At the r2SCAN level, LaRhIn [P-62m, no. 189] shows an E_f of -0.81 eV per atom.
According to rev-vdW-DF2, yttrium monochloride [R-3m, no. 166] has a calculated band gap of 0.00 eV.
According to r2SCAN, layered perovskite Ca3Ti2O7 has a V/N of 11.9 Å³ per atom.
At the r2SCAN level, La2Ga4O9 [Pbam, no. 55] shows a net magnetic moment μ of 0.00 μB per atom.
At the r2SCAN level, a (10-12)-oriented corundum-type Mg4Ta2O9 surface shows a semilocal IP of 7.48 eV and an electron affinity χ from a semilocal functional of 2.57 eV.
According to r2SCAN, a (100)-oriented Mo4N3 surface [Imm2, no. 44] has a specific surface energy of 0.95 J/m^2.
At the r2SCAN level, Ba4Ir3O10 [P21/c, no. 14] shows a V/N of 15.0 Å³ per atom. Experimentally, it has a volume of 15.01 Å³/atom (diffraction).
At the HSE06 level, PaVO5 [Pbcm, no. 57] shows a calculated band gap of 3.17 eV.
According to r2SCAN, a (112)-oriented Nb4CoSi surface [P4/mcc, no. 124] (spin-unpolarized) has a specific surface energy of 2.60 J/m^2.
According to r²SCAN+rVV10, anti-Ruddlesden-Popper Sr4P2O has a V/N of 26.1 Å³ per atom.
At the r2SCAN level, a neutral Pd vacancy in Sm2PdGa3 [Cm] (remark: 4f moments left out) shows a vacancy-induced change in total magnetic moment of 0.00 Bohr magnetons.
At the r²SCAN+rVV10 level, ZnIrB4C16N16 [C2/m] shows a rigidity modulus of 9 GPa and a modulus of elasticity of 23 GPa.
At the r2SCAN level, an interstitial Be atom (Be(i)) in Mn2FeGe3 [Cmmm, no. 65] (remark: with one Mn atom pushed out of its site, with the framework broken) shows an interstitial beryllium binding energy of -0.65 eV.
According to r2SCAN, SrCu3Al5 [Pnma, no. 62] has a theoretical density of 4.55 g/cm3, an energy above the lowest-energy combination of other phases of 41 meV atom⁻¹, a crystal binding energy relative to isolated atoms of 3.79 eV per atom and a density of states at the Fermi energy of 0.29 per eV per atom.
According to r2SCAN, M'-fergusonite holmium tantalate has a theoretical density of 9.39 g/cm3 and an energy above the lowest-energy combination of other phases of -69 meV atom⁻¹.
At the PBE0 level, Bi3Al5O12 [Ia-3d, no. 230] shows a V/N of 11.5 Å³ per atom.
At the r2SCAN level, a neutral vacancy on the Mn sublattice (v(Mn)) in V3Mn4Al [Pmmm, no. 47] (Mn-rich chemical potentials) shows a defect formation enthalpy ΔH_f of 1.92 eV.
At the r²SCANh level, Cs2HgTe [Fm-3m, no. 225] shows an E_f of -0.95 eV per atom.
According to PBEsol, a (112)-oriented TiW2Re surface [Immm, no. 71] has a specific surface energy of 3.30 J/m^2.
At the r2SCAN level, a (131)-oriented Hf4ZnN2 surface [Cmcm, no. 63] shows a specific surface energy of 2.14 J/m^2.
According to HSEsol, Mg8Be7SnTe16 [P1, no. 1] (spin-unpolarized) has a theoretical density of 4.50 g/cm3.
At the HSE06 level, NaGe2N3 [Cmc21, no. 36] shows a calculated band gap of 4.07 eV.
According to an optimally tuned hybrid (PBE-based, with a spin-orbit correction), Y3Si6N11 [P4bm] has a calculated direct–fundamental bandgap difference (optimally tuned hybrid functional) of 0.02 eV.
At the r2SCAN level, a (100)-oriented double perovskite Sr2CaTeO6 surface shows a specific surface energy of 1.31 J/m^2.